| Compound | Symmetry | System | Theory | Remark | Result | expt. |
|---|---|---|---|---|---|---|
| LaB₂ | P6/mmm | (112̄0) biaxial strain, ε = -1.5% | PET-MAD-S 1.6 (machine-learned potential) | - | wavenumber of the lowest-lying optical phonon at the Brillouin zone centre (negative if imaginary) 247.7 1/cm | - |
| Hf₂Zr₅CN₆ | Cm | (001) biaxial strain, ε = -2.4% | DFT (PBEsol) | - | first-shell Zr bond distance (max.) 2.317 Å; ε⊥ (normal to the (001) plane) 1.783 % | - |
| NaHgSb | P6₃/mmc | - | DFT-LDA | - | mean atomic volume 26.5 Å³ per atom | - |
| GeSiN2O | Cm | +1% biaxial strain in the (001) plane | DFT (PBEsol) | - | theoretical lowest direct bandgap 3.437 eV | - |
| Ba₂Ca₂MnF₁₀ | C2/m | - | r2SCAN meta-GGA | - | maximum site-projected spin moment 4.620 Bohr magnetons | - |
| BiSb₃S₆ | R3m | - | DFT-LDA | - | theoretical band gap 0.18 eV | - |
| LiMgPdHg | F4̄3m | - | DFT (PBE) | - | electronic DOS in a window of about ±0.2 eV centered on the Fermi energy 0.360 states/eV per atom; ⟨vF⟩ 9.406 10⁵ m/s | - |
| OsIrTe4 | P2/m | - | rVV10 | without LO-TO splitting | highest-frequency Γ mode without LO–TO splitting 160 1/cm | - |
| ordered CuIn₀.₇₅Ga₀.₂₅O₂ | P2/m | - | DFT (PBE) | doubtful: the gap is so narrow that the bands may be inverted | hole effective mass (harmonic mean over directions) 1.330 m0 | - |
| Al₃PAs₂ | I4̄m2 | uniaxially strained by +0.75% along [100] | PBE+D3(BJ) | - | strain energy 0.442 meV/atom; σ_uniaxial (tensile > 0) 0.855 GPa | - |
| SnGePb | Imm2 | - | PET-OMat-S (machine-learned potential) | without LO-TO splitting | highest-frequency Γ mode without LO–TO splitting 196 1/cm | - |
| CsGeI₂Br | Pmmm | - | PET-OMAD-S (machine-learned potential) | - | wavenumber of the lowest-lying optical phonon at the Brillouin zone centre (negative if imaginary) -88.89 1/cm | - |
| ZrMoN₂ | R3̄m | - | PW91 | - | electronic DOS in a window of about ±0.2 eV centered on the Fermi energy 0.547 states/eV per atom; ⟨vF⟩ 4.717 10⁵ m/s | - |
| TaSbO₅ | Cmcm | - | DFT (PBE) | - | heat of formation -1.99 eV per atom | - |
| TlCuO | Cmme | - | DFT-LDA | doubtful: it includes the strain energy of another functional's geometry | heat of formation -0.47 eV per atom | - |
| ordered In₀.₅Al₀.₅P₀.₅Sb₀.₅ | P3m1 | - | DFT (PBE) | - | mean atomic volume 28.2 Å³ per atom | - |
| GaScSi₂O₇ | C2 | - | PW91 | doubtful: it includes the strain energy of another functional's geometry | heat of formation -2.72 eV per atom | - |
| Rh5PtB6 | R32 | +0.5% biaxial strain in the (0001) plane | DFT (PBEsol) | - | a-axis lattice constant 5.955 Å; cell length c 11.87 Å; crystallographic density Dx 10.59 g/cm^3; ⟨dNN⟩ 2.078 Å; smallest first-neighbour distance of rhodium 2.187 Å; first-shell Rh bond distance (max.) 2.225 Å | - |
| ordered Hf₀.₅Ti₀.₅MoO₄ | P2/m | uniaxially strained by +1.5% along [001] | DFT (PBEsol) | - | electronic DOS in a window of about ±0.4 eV centered on the Fermi energy 0.451 states/eV per atom; spin polarization near the Fermi level 72.96 %; maximum site-projected spin moment 0.953 Bohr magnetons; strain energy 1.079 meV/atom; σ_uniaxial (tensile > 0) 1.844 GPa | - |
| Bi₇Sb | R3m | +2% [0001] uniaxial strain, lateral dimensions fixed | BLYP | doubtful: it relaxed to a cell whose proportions differ from the given one's by over 8% | strain energy 0.607 meV/atom; σ_uniaxial (tensile > 0) 0.204 GPa | - |
| rock-salt TiN | Fm-3m | - | PW91 | - | mean atomic volume 9.6 Å³ per atom | volume 9.49 Å³/atom (diffraction) |
| ordered ZnS₀.₅Se₀.₅ | R3̄m | - | DFT (PBE) | - | electronic DOS in a window of about ±0.2 eV centered on the Fermi energy 0.195 states/eV per atom | - |
| ordered Mg₀.₅Cd₀.₅SnO₃ | R3 | uniaxially strained by +4.5% along [0001] | r2SCAN meta-GGA | - | mean atomic volume 12.5 Å³ per atom | - |
| NaY₂FeO₆ | R3̄ | uniaxially strained by -1.5% along [0001] | HSE06 hybrid DFT | - | magnetic moment per atom 0.30 μ_B/atom | - |
| CdHgSe2 | P3m1 | +1% biaxial strain in the (0001) plane, other dimensions held | r2SCAN meta-GGA | doubtful: the gap is so narrow that the bands may be crossed or inverted | theoretical band gap 0.06 eV | - |
| LiIrIn₂ | Fm3̄m | - | DFT (PBE) | - | mean atomic volume 17.4 Å³ per atom | volume 16.88 Å³/atom (diffraction) |
| Ag9InGeBi | P3m1 | - | PW91 | doubtful: it includes the strain energy of another functional's geometry | heat of formation 0.06 eV per atom | - |
| TaVSe2 | R-3m | on the lattice of TaVS2 | DFT (PBEsol) | - | ⟨dNN⟩ 2.462 Å; avg. NN distance at the Se site (6 neighbors) 2.499 Å | - |
| cubic SrTiO₃ | Pm3̄m | - | DFT-LDA | - | mean atomic volume 11.5 Å³ per atom | volume 11.85 Å³/atom (diffraction) |
| MnAu2Al | Fm-3m | - | DFT (PBEsol) | - | heat of formation -0.22 eV per atom | - |
| Pd4Sn3Si | R3 | - | DFT (PBE) | - | electronic DOS in a window of about ±0.2 eV centered on the Fermi energy 0.428 states/eV per atom | - |
| ordered W₀.₅Mo₀.₅S₀.₂₅Se₁.₇₅ | P3m1 | -2.4% biaxial (0001) strain at constant perpendicular cell length | PBE+D3(BJ) | - | strain energy 18.11 meV/atom; average in-plane stress (tensile positive) -6.388 GPa | - |